formula, symmetry, system, method, remark, "theoretical direct gap E_g,dir [eV]", experiment
GaInN2, P-4m2, +3% uniaxial deformation along [001], HSE06@PBE, -, 1.246, "In0.5Ga0.5N (alloy, wurtzite, P63mc): band gap 1.75 eV (film, 295 K, optical absorption)"
PbRb2Cl6, Fm-3m, -, HSE06@PBE, -, 2.366, -
Zr2SrBaO6, P4/mmm, -, PBEsol0, -, 5.493, -
ZrTiO4, Cmmm, -, HSE06, -, 3.785, "ZrTiO4 (alloy, Pbcn): band gap 3.65 eV (diffuse reflectance at room temperature)"
TiHf3O8, P-4m2, -, r²SCAN, -, 2.754, -
InB2N3, Fmm2, -, r²SCAN+rVV10, -, 3.476, -
ZnHg2S2Se, P3m1, -3% uniaxial deformation along [1-100], r²SCANh+D4, "doubtful: the step to a band edge, which was taken from another method's bands, may not hold here", 0.281, -
KNbO3, Pm-3m, +2% biaxial strain in the (001) plane, HSE06, -, 3.327, -